First-principles data

* Li₂Al₂SSe₃ (C2, #5): PBEsol volume per atom 22.0 Å3/atom
* strontium bismuth oxide SrBi₂O₆ (P3̄1m, #162): MACE-MPA-0 (machine-learned potential) volume per atom 16.8 Å3/atom; vs observed: volume 15.77 Å³/atom (diffraction)